{"formula": "trigonal CuO", "sg": "P3m1", "xc": "vdW-DF-cx", "atomic volume [Å3/atom]": 11.3, "lab value": "CuO (C2/c): volume 10.13 Å³/atom (diffraction)"}